Bh CoPt in P-6m2 | PBEsol | lattice parameter along the a axis 2.680 angstrom | lattice constant c 4.202 angstrom | theoretical density 16.13 g/cc | nearest-neighbor distance averaged over all atoms 2.609 angstrom | minimum nearest-neighbour distance 2.609 angstrom [expt.: CoPt (P4/mmm): density 15.7 g/cm³ (permanent-magnet alloy, 76.7 wt% Pt)]
cubic ordered Hf₀.₂₅Zr₀.₇₅N in Pm3̄m, #221, tantalum substituting for hafnium (Ta_Hf), 1 out of 4 | r2SCAN | lattice parameter along the a axis 4.562 angstrom | ⟨d⟩ from the doped site to its 6 NNs 2.312 angstrom | volumetric strain based on volume per atom -0.478 %
D023 Al₃Hf | PBE | lattice parameter along the a axis 4.000 angstrom | lattice constant c 17.19 angstrom [expt.: a = 3.98 Å (ZrAl3 type (DO23), slightly Al-rich)]
orthorhombic ordered In₀.₇₅Ga₀.₂₅As in Amm2, #38 | PBEsol | lattice parameter along the a axis 4.228 angstrom | unit-cell edge length b 8.467 angstrom | lattice constant c 11.97 angstrom
zinc-blende GaP in F-43m, Si substituting for P, 1 in 16 | PBEsol | lattice parameter along the a axis 5.444 angstrom | ⟨d⟩ from the doped site to its 4 NNs 2.363 angstrom | volumetric strain based on volume per atom 0.462 %
rhombohedral AlInO₃ in R3c, #161 | PBE | lattice parameter along the a axis 5.199 angstrom | lattice constant c 13.54 angstrom | theoretical density 5.966 g/cc | nearest-neighbor distance averaged over all atoms 1.954 angstrom | minimum nearest-neighbour distance 1.911 angstrom
WMo in Cmmm | PBE | lattice parameter along the a axis 3.174 angstrom | unit-cell edge length b 4.485 angstrom | lattice constant c 13.46 angstrom | theoretical density 14.54 g/cc | nearest-neighbor distance averaged over all atoms 2.743 angstrom | minimum nearest-neighbour distance 2.739 angstrom
ilmenite-type AsLiO₃ | PBE | lattice parameter along the a axis 4.894 angstrom | lattice constant c 14.49 angstrom | theoretical density 4.305 g/cc | nearest-neighbor distance averaged over all atoms 1.887 angstrom | average distance between As and its 6 nearest neighbours 1.870 angstrom [expt.: a = 4.808, c = 14.21 Å (trigonal); AsLiO3 (C2/c): density 3.66 g/cm³ (single crystal, pycnometry)]
rhombohedral C₂NbSc in R3̄m, #166, +1% in-plane biaxial strain, (0001)-oriented (pseudocubic {111}) | PBEsol | lattice parameter along the a axis 3.207 angstrom | lattice constant c 15.65 angstrom
hexagonal N₃NbTa₂ in P6̄, #174, titanium substituting for niobium (Ti_Nb), with 16.7% titanium | PBEsol | lattice parameter along the a axis 5.178 angstrom | lattice constant c 2.889 angstrom | ⟨d⟩ from the doped site to its 6 NNs 2.144 angstrom | volumetric strain based on volume per atom -0.596 %
Ni2GeSi in Pmn21 | PBE | lattice parameter along the a axis 3.399 angstrom | unit-cell edge length b 5.326 angstrom | lattice constant c 5.735 angstrom | theoretical density 6.976 g/cc | nearest-neighbor distance averaged over all atoms 2.322 angstrom | minimum nearest-neighbour distance 2.279 angstrom
monoclinic TiW₄ in C2/m, #12 | PBE | lattice parameter along the a axis 13.04 angstrom | unit-cell edge length b 4.486 angstrom | lattice constant c 2.773 angstrom | theoretical density 16.20 g/cc | nearest-neighbor distance averaged over all atoms 2.730 angstrom | β angle of the conventional unit cell 98.11 degrees
cubic Ru₃Ta in Pm3̄m, #221, iron substituting for ruthenium (Fe_Ru), 1 out of 24 | PBE | lattice parameter along the a axis 3.891 angstrom | ⟨d⟩ from the doped site to its 12 NNs 2.736 angstrom | volumetric strain based on volume per atom -0.441 %
Al3PSb2 in Cm | PBEsol | lattice parameter along the a axis 7.248 angstrom | unit-cell edge length b 12.59 angstrom | lattice constant c 4.188 angstrom
trigonal CaMgO₃Zn in P3m1, #156 | PBEsol | lattice parameter along the a axis 3.364 angstrom | lattice constant c 8.305 angstrom
Al₂Li₃, (10-11) film, slab thickness ca. 11 Å, Miller indices {411} referred to the underlying cubic lattice | PBEsol | lattice parameter along the a axis 4.445 angstrom | unit-cell edge length b 9.735 angstrom | nearest-neighbor distance averaged over all atoms 2.726 angstrom | vertical distance between the top and bottom atoms 11.24 angstrom
orthorhombic AuLa in Cmcm, #63, with -0.5% equibiaxial strain applied parallel to (001) | PBEsol | lattice parameter along the a axis 3.912 angstrom | unit-cell edge length b 11.31 angstrom | lattice constant c 4.792 angstrom [expt.: AuLa (Cmcm): a = 3.95, b = 11.2, c = 4.78 Å (on the paper's own axes)]
CdTe, aluminum substituting for cadmium (Al_Cd), 1 out of 16 | PBEsol | lattice parameter along the a axis 6.496 angstrom | ⟨d⟩ from the doped site to its 4 NNs 2.673 angstrom | volumetric strain based on volume per atom -0.021 %
hexagonal BiS₄V in P6̄m2, #187, cadmium substituting for bismuth (Cd_Bi), 1 out of 4 | PBE+D3(BJ) | lattice parameter along the a axis 3.425 angstrom | lattice constant c 11.27 angstrom | ⟨d⟩ from the doped site to its 6 NNs 2.631 angstrom | volumetric strain based on volume per atom -5.085 %
Pb2SSe in R-3m, I substituting for Se, 1 in 7 | PBE | lattice parameter along the a axis 4.358 angstrom | lattice constant c 21.36 angstrom | ⟨d⟩ from the doped site to its 6 NNs 3.351 angstrom | volumetric strain based on volume per atom 2.073 %
Th4AsP3 in Im-3m, Ge substituting for As, 1 in 4 | r2SCAN | lattice parameter along the a axis 7.165 angstrom | ⟨d⟩ from the doped site to its 8 NNs 3.090 angstrom | volumetric strain based on volume per atom 0.147 %
Li2FeCoO4 in R-3m, Zn substituting for Li, 1 in 8 | PBEsol | lattice parameter along the a axis 2.823 angstrom | lattice constant c 28.36 angstrom | ⟨d⟩ from the doped site to its 6 NNs 2.065 angstrom | volumetric strain based on volume per atom 3.085 %
hexagonal ordered W₀.₂₅Mo₀.₇₅N in P6̄m2, #187, oxygen substituting for nitrogen (O_N) (next to 3 Mo and 3 W), with 25% oxygen | PBEsol | lattice parameter along the a axis 2.828 angstrom | ⟨d⟩ from the doped site to its 6 NNs 2.399 angstrom
tetragonal ordered Hf₀.₅Ti₀.₅N in P4/nmm, #129, carbon substituting for nitrogen (C_N) (next to 5 Hf and 1 Ti), with 12.5% carbon | r2SCAN | lattice parameter along the a axis 3.127 angstrom | lattice constant c 8.807 angstrom | ⟨d⟩ from the doped site to its 6 NNs 2.230 angstrom | volumetric strain based on volume per atom 0.893 %